With DFT-r2SCAN, we obtain for the (11-20) facet of B4 MgSe (8.4 Å film) a surface energy of 0.51 J/m2.
Calculations on the (100) facet of orthorhombic GaAl4Sb5 in #44 (6.5 Å film) with DFT-r2SCAN yield an electron affinity of 4.81 eV.
Calculations on the neutral Vac(N) defect (site 7 of 8) in monoclinic Al3B5N8 in #8 (32-atom cell) with r2SCAN+D4 (remark: doubtful) yield a net spin moment of the cell of 0.195 μB and a largest spin moment on one atom of 0.057 μB.
With DFT (LDA), we obtain for the (100) facet of tetragonal Al5P4As in #82 (13.2 Å film) an electron affinity of 4.63 eV.
When BN (F-43m) is measured, the volume is 5.91 Å³/atom (diffraction). With DFT (LDA), we obtain for hexagonal BN in #187 a volume of 8.7 Å³/atom.
Calculations on hcp Re in #194 with DFT-r2SCAN yield a density of states within about 0.2 eV of the Fermi level of 0.735 states/eV per atom.
With DFT-PBE, we obtain for the Sb(Te) defect (site 3 of 3) in trigonal W2SeTe3 in #156 (1 in 12) (remark: doubtful: it includes the strain energy of another functional's geometry) a substitution energy of 1.16 eV.
With DFT-PBEsol, we obtain for the Sn(B) defect (3-fold site) in α-BiB3O6 (1 in 12) a substitution energy of 4.52 eV.
With r2SCAN+D3(BJ), we obtain for the neutral Vac(S) defect (site 4 of 4) in monoclinic W3MoS4Te4 in #6 (24-atom cell) a density of states within about 0.4 eV of the Fermi level of 0.302 states/eV per atom.
Calculations on L12 PtCu3 with DFT-PBEsol yield a volume of 12.3 Å³/atom.
Calculations on the (10-10) facet of 2H-SiC in #186 (8.0 Å film, hydrogen-capped) with rSCAN (remark: doubtful: it includes the strain energy of another functional's geometry) yield a surface energy relative to the bulk and H2 molecules of -0.041 J/m².
With MACE-MPA-0 (machine-learned potential), we obtain for Ni2FePt in P4/mmm an energy of mixing from NiFe and NiPt in the P4/mmm structure of -94.40 meV/atom.
With DFT-PBEsol, we obtain for β-Zn2V2O7 in C2/m a mean distance from Zn to its 6 nearest neighbours of 2.113 Å.
With DFT-PBEsol, we obtain for the Ga(Ge) defect (next to 6 Co and 3 Ti) in trigonal Ti3Co3Ge2Si in #143 (1 in 6) a density of states within about 0.4 eV of the Fermi level of 0.746 states/eV per atom.
Calculations on rhombohedral Na2TaNbO6 in #146 with DFT-PBE yield a shear modulus (Hill average) of 57.96 GPa, a Young's modulus (Hill average) of 148.6 GPa, an elastic constant C11 of 211.7 GPa, an elastic constant C12 of 68.50 GPa, an elastic constant C13 of 65.80 GPa and an elastic constant C33 of 198.6 GPa.
With r2SCAN+D3(BJ), we obtain for a 2D sheet of orthorhombic Sb2Se3 (1 layer) a cleavage energy of 0.48 J/m2.
Calculations on the Ta(W) defect in a sheet of Cu2WP2Cl2 (1 in 4) with PW91 (remark: doubtful: it includes the strain energy of another functional's geometry) yield a substitution energy of -1.00 eV.
Calculations on the neutral Ge(C) defect in trigonal Ge2SiC in #156 (36-atom cell, from the pure elements) with PET-OMat-S (machine-learned potential) yield a defect formation energy of -1.54 eV.
With DFT-PBEsol, we obtain for a sheet of Pb2TeSe an ionization energy of 4.45 eV.
Calculations on the (11-20) facet of trigonal CdHg2S3 in #156 (6.2 Å film) with MACE-MPA-0 (machine-learned potential) yield a surface energy of 0.25 J/m2.
With PET-OMat-S (machine-learned potential), we obtain for the (100) facet of tetragonal CeFeSi in #129 (6.1 Å film) a surface energy of 1.33 J/m2.
With DFT-PBE, we obtain for Co2Ir2C in P4/mmm (remark: doubtful: the cell and its end members may not have kept one structure) an energy of mixing from Co4C and Ir4C in the Pm-3m structure of -45.91 meV/atom.
Calculations on the neutral Vac(Si) defect (site 2 of 2) in orthorhombic GeSi3O8 in #65 (24-atom cell, from the pure elements) with MACE-MPA-0 (machine-learned potential) yield a defect formation energy of 13.46 eV.
Experiment gives TiO2 (phase not stated) an electron affinity of 4.1 eV. With B3LYP, we obtain for the (001) facet of orthorhombic TiO2 in #62 (18.1 Å film) an electron affinity of 3.48 eV.